Nb2CN in Pmm2, -2% biaxial strain in the (100) plane | DFT-r2SCAN | atomic volume: 10.8 Å3/atom
SiC in P3m1, -1.2% biaxial strain in the (10-10) plane | GFN1-xTB (tight binding) | atomic volume: 11.1 Å3/atom [observed: unstrained SiC (R3m): volume 10.33 Å³/atom (diffraction)]
W₂MoO₉ in Cmmm, +1.6% uniaxial strain along [001] | DFT-PBE | atomic volume: 15.6 Å3/atom
NbAlAs₂ in P3m1, at 12 GPa | DFT-PBE | atomic volume: 18.2 Å3/atom
NbFeB in Fmmm | DFT-PBE | atomic volume: 11.5 Å3/atom [observed: NbFeB (P-62m): volume 11.22 Å³/atom (diffraction)]
PbBi₂Te₄ in I4̄m2, at 3 GPa | DFT-PBE | atomic volume: 34.5 Å3/atom
CsAg2SbTe4 in I-42m | PET-OMAD-S (machine-learned potential) | atomic volume: 35.6 Å3/atom
CuBePI in Pmm2, at 1 GPa | DFT-PBEsol | atomic volume: 19.7 Å3/atom
Ti3VSi8 in Amm2, -0.8% biaxial strain in the (001) plane | DFT-r2SCAN | atomic volume: 13.7 Å3/atom
GaAl₄P₄As in R3m | GFN1-xTB (tight binding) | atomic volume: 21.6 Å3/atom
Mg₄PbSi in R3m | vdW-DF-cx | atomic volume: 24.0 Å3/atom
LaZn₃Si₂ in P6/mmm | DFT-PBEsol | atomic volume: 17.6 Å3/atom
SrCaO2 in R-3m, at 6 GPa | PW91 | atomic volume: 14.9 Å3/atom
TlInAsBr in Fmmm, +1% biaxial strain in the (100) plane | DFT-PBE | atomic volume: 32.0 Å3/atom
CuSe in P6₃mc | DFT-PBEsol | atomic volume: 19.7 Å3/atom [observed: CuSe (P63/mmc): volume 19.31 Å³/atom (diffraction)]
LaAlO₃ in P3m1 | DFT-PBE | atomic volume: 13.9 Å3/atom [observed: LaAlO3 (Pm-3m): volume 11.11 Å³/atom (diffraction)]
GeSc₂S₂Te₂ in R3m | DFT (LDA) | atomic volume: 24.9 Å3/atom
ilmenite-type LiNbO3 in R-3 | DFT-PBE | atomic volume: 11.7 Å3/atom [observed: volume 11.26 Å³/atom (diffraction)]
Ba₃MgP₂O in P4/mmm | PBEsol+U | atomic volume: 31.3 Å3/atom
Al₈C₃Sn₃ in C2/m | DFT-PBEsol | atomic volume: 17.4 Å3/atom
L21 Ru₂FeSn, -1.2% biaxial strain in the (001) plane | DFT-PBEsol | atomic volume: 14.4 Å3/atom [observed: unstrained Ru2FeSn (Fm-3m): volume 14.91 Å³/atom (diffraction)]
LiGaO₂ in P4₁2₁2 | MACE-MPA-0 (machine-learned potential) | atomic volume: 11.7 Å3/atom [observed: LiGaO2 (Pna21): volume 10.75 Å³/atom (diffraction)]
K₂VSbO₆ in Fm3̄m, at 9 GPa | DFT-PBE | atomic volume: 11.5 Å3/atom
Ti2CdPb in Pmmm, -1.5% biaxial strain in the (001) plane | DFT-PBEsol | atomic volume: 18.6 Å3/atom
AgGaSeTe in P3m1 | DFT-PBEsol | atomic volume: 27.5 Å3/atom
SrCaTi2O6 in I-42m, +0.5% uniaxial strain along [110] | rigid-ion Morse (force field) | atomic volume: 11.7 Å3/atom
Ge3Si5 in Cmm2 | CHGNet 0.3.0 (machine-learned potential) | atomic volume: 21.7 Å3/atom
YSc₂InN₄ in P4mm | DFT-PBE | atomic volume: 12.8 Å3/atom
CaAl₂Si₂ in P3̄m1 | PET-OMat-S (machine-learned potential) | atomic volume: 21.2 Å3/atom [observed: volume 21.11 Å³/atom (diffraction)]
AuCdGa₄ in Pmn2₁ | DFT-PBEsol | atomic volume: 19.2 Å3/atom
Cs₂CdSeSO₆ in R3m | MACE-MPA-0+D3(BJ) (machine-learned potential) | atomic volume: 18.5 Å3/atom
MgCd2HgSe4 in Pmm2, +3% uniaxial strain along [010] | MACE-MPA-0 (machine-learned potential) | atomic volume: 29.9 Å3/atom